{"compound": "SnIn", "space_group": "Pm-3m", "method": "HSE03", "atomic volume [Å³/atom]": 26.9}
{"compound": "YAlO3", "space_group": "P3m1", "system": "-1% biaxial strain in the (0001) plane", "method": "PBEsol on HSE06 bands+SOC", "electron mobility averaged over all directions at 300 K [cm²/Vs]": 93.59, "average electron mobility μe parallel to the strain plane at 300 K [cm²/Vs]": 110.6, "electron mobility perpendicular to the strained plane at 300 K [cm²/Vs]": 59.57}
{"compound": "In2AlGaSe6", "space_group": "P1", "method": "HSEsol", "CBM effective mass [mₑ]": 0.17}
{"compound": "Heusler GaNi2V", "observed": "volume = 12.23 Å³/atom (diffraction)", "method": "HSE06", "atomic volume [Å³/atom]": 11.8}
{"compound": "AgBO2 (silver metaborate)", "space_group": "C2/c", "method": "HSE06+D3", "calculated smallest direct gap [eV]": 3.276}
{"compound": "Ba2AlNbO6 (barium aluminum niobate)", "space_group": "Fm-3m", "method": "MACE-MPA-0 (machine-learned potential)", "longitudinal acoustic velocity (polycrystalline average) [km s⁻¹]": 6.735, "vt (polycrystal) [km s⁻¹]": 3.867, "elastic-constant Debye temperature TD [K]": 543.1}
{"compound": "SnSr2BaN", "space_group": "P4/mmm", "method": "r2SCAN", "atomic volume [Å³/atom]": 30.2}
{"compound": "GaInW2O8", "space_group": "Imm2", "system": "at 3 GPa", "method": "MACE-MPA-0 (machine-learned potential)", "atomic volume [Å³/atom]": 11.8}
{"compound": "CuBC4N4", "space_group": "P-43m", "system": "-4.5% uniaxial strain along [001], other dimensions held", "method": "r²SCAN+D4", "static dielectric constant ε0": 3.4}
{"compound": "AlGaPSb", "space_group": "R3m", "method": "PBEsol", "orientationally averaged effective hole mass (harmonic average) [mₑ]": 0.147, "polycrystalline shear modulus in the Voigt-Reuss-Hill approximation [GPa]": 37.58, "Young's modulus E in the Hill approximation [GPa]": 94.83, "C11 [GPa]": 123.9, "C12 [GPa]": 40.91}
{"compound": "spinel magnesium orthogermanate", "method": "HSE06", "ΔHf [eV per atom]": -2.47}
{"compound": "NbCs2O3F", "space_group": "I4mm", "system": "lattice fixed to that of Rb2NbO3F", "method": "r2SCAN", "remark": "without LO-TO splitting", "highest optical phonon frequency at Γ [cm^-1]": 823}